When Ba2WO5 (Pnma) is calculated with DFT (r2SCAN), the mean vibrational wavenumber of the Ba sublattice is 100 cm^-1, the mean vibrational wavenumber of the W sublattice is 187 cm^-1 and the mean vibrational wavenumber of the O sublattice is 405 cm^-1.

We ran r²SCAN with spin–orbit coupling on negative charge carriers (e⁻) in Ag2MgSnSe4 (I-42m) (remark: The undoped crystal's own electrons and holes change the coefficient by 10 μV/K or more up to 10¹⁸ per cm³ at 600 K and up to 10¹⁹ at 900 K, and the second set's often at heavier doping and lower temperature too. Those values hang on the gap, and on giving electrons and holes the same relaxation time. r2SCAN usually makes a gap too narrow. HSE06 gives these bands a gap of 0.97 eV) and found that its thermoelectric power at 900 K and a carrier density of 1e+18 cm⁻³ is -197 μV K⁻¹, its thermoelectric power at 900 K and a carrier density of 1e+19 cm⁻³ is -190 μV K⁻¹ and its thermoelectric power at 900 K and a carrier density of 1e+20 cm⁻³ is -89 μV K⁻¹.

We ran DFT (r2SCAN) on inverse spinel Zn2SnO4 (Imma) and found that its rms vibrational amplitude of O in the a direction at 298 K is 0.076 Å, its root-mean-square displacement of oxygen atoms along b at 298 K is 0.071 Å and its root mean square atomic displacement (O, ∥ c, 298 K) is 0.074 Å.

When Ca2V2O7(O2) (C2/c) is calculated with DFT (r2SCAN), the mean atomic volume is 15.0 Å³/atom.

When ZnS2O6F2 (P-3) (at 300 K) is calculated with r²SCAN+rVV10, the phonon frequency below which 50% of the heat is carried is 52 cm^-1 and the phonon frequency below which 90% of the heat is carried is 143 cm^-1.

We ran DFT (r2SCAN) on PrCr2Si2C (P4/mmm) and found that its dω/dP of the highest-frequency phonon is 6.0 cm-1/GPa, its mode Grüneisen parameter γ(ω_max) is 1.50, its minimum of −∂ln ω_i/∂ln V over modes with ω_i ≥ 50 cm-1 is 0.66 and its B_0 is 143 GPa.

When holes in the valence band of NaCl-type erbium monoantimonide is calculated with hybrid DFT (HSE06), the maximum power factor divided by relaxation time at room temperature is 0.18 ×10¹⁰ W/(m K² s), the maximum power factor divided by relaxation time at 600 K is 0.80 ×10¹⁰ W/(m K² s) and the maximum power factor divided by relaxation time at 900 K is 1.7 ×10¹⁰ W/(m K² s).

When Cs2P3 (Fmmm) is calculated with HSE06 with spin–orbit coupling, the electrical conductivity per relaxation time σ/τ of the undoped material at 900 K is 0.0013 ×10¹⁸ per Ω m s.

When AgInSiS4 (I-4) is calculated with DFT (r2SCAN) (remark: signs depend on the cell's orientation), the electronic contribution to the electro-optic coefficient r41 is 2.00 pm/V, the electronic contribution to the electro-optic coefficient r63 is 1.98 pm/V, the electronic contribution to the electro-optic coefficient r13 is -3.30 pm/V and the electronic contribution to the electro-optic coefficient r51 is -3.33 pm/V.

When Nb7Ni6 (R-3m) is calculated with DFT (r2SCAN), the highest phonon frequency ω_max is 322 cm^-1, the average phonon frequency is 181 cm^-1, the Debye characteristic temperature from the first moment of the phonon spectrum is 348 K, the largest phonon band gap is 0 cm^-1, the E_ZPE is 33.7 meV/atom and the constant-volume specific heat (Cv, 298 K) is 0.302 J/g·K.

When NaMg2(SO3)2(OH)·H2O (P-1) is calculated with r²SCAN+rVV10, the average on-site force constant of Na is 41 N/m, the average on-site force constant of Mg is 172 N/m, the average on-site force constant of H is 265 N/m, the average on-site force constant of S is 735 N/m and the average on-site force constant of O is 344 N/m.

When RbK2Br3 (P-3m1) is calculated with r²SCAN+rVV10, the highest phonon frequency ω_max is 162 cm^-1, the frequency of the highest longitudinal optical (LO) mode at the Γ point is 162 cm^-1, the average phonon frequency is 88 cm^-1, the Debye characteristic temperature from the first moment of the phonon spectrum is 169 K, the largest phonon band gap is 0 cm^-1 and the E_ZPE is 16.4 meV/atom.

When ZnBeSe2 (Pmc21) is calculated with DFT (r2SCAN), the maximum Pockels coefficient r_max is 1.22 pm/V, the maximum n³r is 18.1 pm/V and the largest n³r divided by the dielectric constant along the field is 2.06 pm/V.

We ran DFT (r2SCAN) on Ba2Zn(BO3)2 (R-3m) and found that its highest polar longitudinal optical phonon frequency is 1323 cm^-1.

We ran HSE06 with spin–orbit coupling on holes in BaBi2Ta2O9 (I4/mmm) and found that its thermoelectric power at 600 K and a carrier density of 1e+18 cm⁻³ is 738 μV K⁻¹, its thermoelectric power at 600 K and a carrier density of 1e+19 cm⁻³ is 540 μV K⁻¹, its thermoelectric power at 600 K and a carrier density of 1e+20 cm⁻³ is 344 μV K⁻¹ and its thermoelectric power at 600 K and a carrier density of 1e+21 cm⁻³ is 164 μV K⁻¹.

We ran r²SCAN with spin–orbit coupling on RhGa3 (P42/mnm) (remark: The undoped crystal's own electrons and holes change the coefficient by 10 μV/K or more up to 10²¹ per cm³ at 300 K, up to 10²¹ at 600 K and up to 10²¹ at 900 K, and the second set's often at heavier doping and lower temperature too. Those values, of which some even have their sign reversed, hang on the overlap, and on giving electrons and holes the same relaxation time. HSE06 gives these bands no gap) and found that its intrinsic a-axis conductivity per unit relaxation time (σ_a/τ) at room temperature is 46 ×10¹⁸ per Ω m s, its intrinsic a-axis conductivity per unit relaxation time (σ_a/τ) at T = 600 K is 50 ×10¹⁸ per Ω m s, its intrinsic a-axis conductivity per unit relaxation time (σ_a/τ) at T = 900 K is 55 ×10¹⁸ per Ω m s, its intrinsic c-axis conductivity per unit relaxation time (σ_c/τ) at room temperature is 100 ×10¹⁸ per Ω m s, its intrinsic c-axis conductivity per unit relaxation time (σ_c/τ) at T = 600 K is 110 ×10¹⁸ per Ω m s and its intrinsic c-axis conductivity per unit relaxation time (σ_c/τ) at T = 900 K is 120 ×10¹⁸ per Ω m s.

We ran HSE06 with spin–orbit coupling on negative charge carriers (e⁻) in SbSiSe3 (R-3) and found that its thermoelectric power at 900 K and a carrier density of 1e+18 cm⁻³ is -504 μV K⁻¹, its thermoelectric power at 900 K and a carrier density of 1e+19 cm⁻³ is -336 μV K⁻¹, its thermoelectric power at 900 K and a carrier density of 1e+20 cm⁻³ is -202 μV K⁻¹ and its thermoelectric power at 900 K and a carrier density of 1e+21 cm⁻³ is -106 μV K⁻¹.

We ran DFT (r2SCAN) on Sr3MnN3 (Cmcm) (at 600 K) and found that its phonon frequency below which 50% of the heat is carried for a grain size of 100 nm is 69 cm^-1 and its phonon frequency below which 90% of the heat is carried for a grain size of 100 nm is 237 cm^-1.

When Ca2TaWN5 (Cmc21) (at 600 K) is calculated with DFT (r2SCAN), the median speed of heat-carrying phonons along the lowest-κ direction is 1.6 km/s and the median lifetime of the phonons responsible for heat conduction along the hardest heat-flow direction is 2.0 ps.

We ran DFT (r2SCAN) on Bi3(Se2O5)(SeO3)3F (P21) and found that its centre of the most intense infrared absorption band is 622 cm^-1, its intensity of the strongest IR band is 1683 km/mol, its sum of infrared (IR) band intensities is 18234 km/mol and its highest polar longitudinal optical phonon frequency is 868 cm^-1.

When negative charge carriers (e⁻) in Ca2Ge3O8 (C2/m) is calculated with HSE06 with spin–orbit coupling, the thermoelectric power at 900 K and a carrier density of 1e+18 cm⁻³ is -517 μV K⁻¹, the thermoelectric power at 900 K and a carrier density of 1e+19 cm⁻³ is -321 μV K⁻¹ and the thermoelectric power at 900 K and a carrier density of 1e+20 cm⁻³ is -142 μV K⁻¹.

When RuAl6 (Cmcm) is calculated with DFT (r2SCAN), the highest phonon frequency ω_max is 459 cm^-1, the average phonon frequency is 242 cm^-1, the Debye characteristic temperature from the first moment of the phonon spectrum is 464 K, the largest phonon band gap is 0 cm^-1, the E_ZPE is 45.0 meV/atom and the constant-volume specific heat (Cv, 298 K) is 0.586 J/g·K. In the lab, it shows a Debye temperature of 458 K (polycrystal, calorimetric, T³ term of the heat capacity below 3 K).

We ran HSE06 with spin–orbit coupling on holes in the valence band of Ag3(PF6)F2 (C222) (remark: The holes are so heavy that they may hop rather than move in bands, which the calculation assumes) and found that its maximum power factor divided by relaxation time at room temperature is 9.1 ×10¹⁰ W/(m K² s), its maximum power factor divided by relaxation time at 600 K is 11 ×10¹⁰ W/(m K² s) and its maximum power factor divided by relaxation time at 900 K is 10 ×10¹⁰ W/(m K² s).

When PdIn6Ga2O8 (Fm-3m) (calculated at 300 K) is calculated with DFT (r2SCAN), the phonon frequency below which 50% of the heat is carried is 54 cm^-1 and the phonon frequency below which 90% of the heat is carried is 123 cm^-1.